Ir₃TlSb₂Te₆ (C2/m) by r²SCAN -> E_form -0.30 eV/atom
AuCl (aurous chloride) (F4̄3m) by r²SCAN+rVV10 -> E_form 0.12 eV/atom [experiment: AuCl (I41/amd): formation enthalpy = -35 kJ/mol, or -0.18 eV/atom (298 K, thermochemical tables)]
AcLaO₂Te (I4mm) by r²SCAN+rVV10 -> E_form -3.33 eV/atom
NiMg₄O₅ (I4/mmm) by r²SCAN+U -> E_form -2.69 eV/atom
Al₂AgLiNa₄F₁₂ (R3) by r²SCAN -> E_form -3.21 eV/atom
BiRhMg (Ima2) by r²SCAN+rVV10 -> E_form -0.33 eV/atom
La3MgBi5 (P63/mcm) by r²SCAN -> E_form -0.87 eV/atom
PtBa (Fm3̄m) by HSE06 -> E_form -0.70 eV/atom
OsRuRe₈ (Amm2) by r²SCAN -> E_form -0.04 eV/atom
InCdPS (P3m1) by HSE06 -> E_form -0.39 eV/atom
orthorhombic silicon diphosphide (Pnma) by r²SCAN+rVV10 -> E_form -0.15 eV/atom
Pd5Te2 (C2/m) by r²SCAN -> E_form -0.27 eV/atom
IrRu₃Sb₉Te₃ (R3) by r²SCAN -> E_form -0.33 eV/atom
Sc₂C₃ (I4̄3d) by r²SCAN -> E_form -0.39 eV/atom
ScHfN2 (I41/amd) by r²SCAN -> E_form -2.12 eV/atom
MoGa5 (I4/m) by r²SCAN -> E_form -0.10 eV/atom
BaHfSe3 (P63/mmc) by r²SCAN+rVV10 -> E_form -1.88 eV/atom
Ru₃NbSc₂ (Cmmm) by r²SCAN -> E_form -0.62 eV/atom
ordered Hf₀.₂₅Ti₀.₇₅P (P3m1) by r²SCAN -> E_form -1.34 eV/atom
Sn5TeS4 (Cmc21) by r²SCAN -> E_form -0.42 eV/atom
Cs₂GeCl₄ (Cmcm) by r²SCAN+rVV10 -> E_form -1.80 eV/atom
Rb2Te2 (Pbam) by r²SCAN+rVV10 -> E_form -1.01 eV/atom
Pd3Pt5Se8 (Pmmm) by HSE06 -> E_form -0.50 eV/atom
Hg2Zn3Se5 (C2) by r²SCAN+rVV10 -> E_form -0.58 eV/atom
Zn₂CdSb₃ (P2₁/c) by r²SCAN -> E_form -0.07 eV/atom
IrCoFe₂ (P4/mmm) by r²SCAN -> E_form -0.19 eV/atom
Ga₄BeNiNa₂As₃ (R3m) by GGA-PBEsol -> E_form -0.35 eV/atom
Zr₅C₃As₂ (R3̄m) by r²SCAN -> E_form -1.12 eV/atom
V₂MnK₂O₇ (P4̄2₁m) by r²SCAN+rVV10 -> E_form -2.49 eV/atom
Cu₃K₃P₂ (R3̄m) by r²SCAN+rVV10 -> E_form -0.40 eV/atom
Mo₂SiTeSe₅ (P2) by r²SCAN+rVV10 -> E_form -0.56 eV/atom
CaV₂O₆ (calcium metavanadate) (C2/m) by r²SCAN -> E_form -2.80 eV/atom